Compound; Symmetry; Case; Functional; Remark; Result; measured
PtCdSi; F-43m; -; PBEsol; -; lowest optical-branch frequency at the BZ center (negative for an imaginary mode) 175.6 cm^-1; -
LiCo2Sn; Fm-3m; at the lattice parameters of LiPd2Sn; MACE-MPA-0 (machine-learned potential); -; "aggregate compressional wave velocity VP 3.705 km/s; transverse wave speed cT in a polycrystalline solid 2.300 km/s; Debye temperature (elastic) 299.7 K"; -
MoCoIr; Imma; -; PBEsol; -; calculated band-gap energy 0.00 eV; -
Mn2Cu2GeSb; Pmm2; +2% (100) biaxial strain; PBEsol; -; magnetic moment per atom 0.92 μB/atom; -
HfNbTi2Si4; Pmm2; -; PBE; -; calculated band-gap energy 0.00 eV; -
SrAl2ZrO6; P4/mmm; -; PBEsol; -; harmonic mean of the directional hole effective masses 1.616 m0; -
CdZnSi2S6; R3; applied [11-20]–[1-100] shear of +1.12%; HSE06@PBE; -; calculated Eg^dir 2.443 eV; -
ordered Na0.5Li2.5Bi; P3m1; at the lattice parameters of NaLi5Sb2; PET-OMat-S+D3(BJ) (machine-learned potential); -; "elastic stiffness constant C44 14.01 GPa; Poisson's ratio (Hill) 0.227; aggregate compressional wave velocity VP 3.578 km/s; transverse wave speed cT in a polycrystalline solid 2.127 km/s; Debye temperature (elastic) 259.0 K"; -
ZrTa2Nb2N5; R3m; -; PBEsol; doubtful: it includes the strain energy of another functional's geometry; ΔEf -1.31 eV per atom; -
HfO2; P42/mnm; on the lattice of TiO2; r²SCAN; -; "average nearest-neighbor distance 1.949 Å; mean distance d_avg of the 6 nearest atoms from the Hf site 1.962 Å"; -
PdCd3; Pm-3m; -; LAK; -; Fermi velocity averaged over the Fermi surface 11.99 10⁵ m/s; -
MnFeCo3Ni3; P4mm; +2.25% biaxial strain in the (001) plane, other dimensions held; PBEsol; doubtful; E_strain 12.83 meV per atom; -
ordered Sc0.5In0.5N; R-3m; -; PBEsol; -; "unit cell dimension a 3.248 Å; unit-cell parameter c 15.55 Å; theoretical density 6.582 g/cc; average nearest-neighbor distance 2.261 Å; d_min(N–first shell) 2.241 Å; longest N–neighbour distance in the first coordination sphere 2.319 Å"; -
WTiO4; P-42_1m; (001) plane strained biaxially by +4.5%, remaining dimensions unchanged; CHGNet 0.3.0 (machine-learned potential); doubtful: it relaxed to a cell whose proportions differ from the given one's by over 8%; "E_strain 35.92 meV per atom; average of the two in-plane principal stresses (tension taken as positive) 10.78 GPa"; -
rutile SnO2; P4_2/mnm; -1.6% (001) biaxial strain; LDA; -; volume 11.5 Å^3/atom; unstrained SnO2 (P42/mnm): volume 11.91 Å³/atom (diffraction)
SnSi4Ge5; R3m; -0.5% biaxial strain in the (10-10) plane; PET-OMat-S (machine-learned potential); -; "E_strain 0.534 meV per atom; average of the two in-plane principal stresses (tension taken as positive) -0.739 GPa"; -
shandite-type Rh3Pb2Se2; -; -; r²SCAN; -; "electronic DOS in a window of about ±0.2 eV centered on the Fermi energy 0.434 states/eV per atom; melting temperature 1101 K"; melting point 1121 K (powder, DTA peak in sealed silica ampoule)
PtNi3GeSi3; Pm; (001) plane strained biaxially by +1.5%, remaining dimensions unchanged; PBE; -; calculated band-gap energy 0.00 eV; -
bcc Nb; -; -; MS2; -; K0 182 GPa; bulk modulus 168 GPa (bcc, 293 K, adiabatic)
TiCrCN; P4/mmm; -; PBEsol; not the ground state; calculated band-gap energy 0.00 eV; -
CsCl-type PdIn; -; -0.5% axial strain in the [001] direction; PET-MAD-S 1.6 (machine-learned potential); without LO-TO splitting; maximum zone-center phonon frequency (no LO-TO splitting) 133 cm^-1; -
alpha-Sn; -; -; r²SCAN; -; volume 35.4 Å^3/atom; volume 34.19 Å³/atom (diffraction)
MnPTe3; R-3; -; r2SCAN+rVV10; -; magnetic moment per atom 0.60 μB/atom; -
ordered MoSe0.5Te1.5; Imm2; +2% (010) biaxial strain; LDA; -; "E_strain 9.988 meV per atom; average of the two in-plane principal stresses (tension taken as positive) 3.316 GPa"; -